TASK gives SnSrSe2 [#26] a calculated band gap of 0.84 eV.

HISS predicts that 1:2 ordered perovskite Ta2MgBa3O9 (at 3 GPa) has a calculated band gap of 5.76 eV.

DFT (r2SCAN) predicts that Cu3Pt6WMo2 [#65] (+2% biaxial strain in the (001) plane, other dimensions held) has a calculated band gap of 0.00 eV.

AM05 gives Na2InScSe4 [I-4] (remark: doubtful: it relaxed to a cell whose proportions differ from the given one's by over 8%) a calculated band gap of 2.09 eV.

hybrid DFT (HSE06) predicts that Al5Ni4Co [#156] (-3.6% biaxial strain in the (0001) plane) has a calculated band gap of 0.00 eV.

DFT-LDA gives ReMo2SSe5 [#8] (at 8 GPa) a calculated band gap of 0.00 eV.

DD-r²SCANH predicts that NbBiBa2O6 [#87] has a calculated band gap of 3.70 eV. In the lab, NbBiBa2O6 (double perovskite, R-3) shows a band gap of 2.8 eV (film, 300 K, UV-vis-NIR absorption).

DFT (PBEsol) gives Ir2Ni2Cu2AlGa5 [I4mm] (at 4 GPa) a calculated band gap of 0.00 eV.

rev-vdW-DF2 gives AgTe2O5 [#15] (-0.8% biaxial strain in the (001) plane) a calculated band gap of 0.00 eV.

hybrid DFT (HSE06) predicts that InAu2PdCo [#156] has a calculated band gap of 0.00 eV.

PBEsol+DMFT predicts that AlCo4Ti5 [#123] has a calculated band gap of 0.00 eV.

PBEsol+SOC gives PtIr8 [#139] a calculated band gap of 0.00 eV.

DFT (r2SCAN) gives Zn2Hg3Se2Te3 [#44] (on the lattice of Cd3Zn2Se2Te3) a calculated band gap of 0.00 eV.

hybrid DFT (HSE06) gives Ca2HfZrSb4 [P2/m] a calculated band gap of 0.00 eV.

hybrid DFT (HSE06) gives Ni4MnCo [#6] (on the lattice of CoPtNi4) a calculated band gap of 0.00 eV.

r²SCAN+rVV10 gives SbGaSeTe2 [R3m] (at 4 GPa) a calculated band gap of 0.00 eV.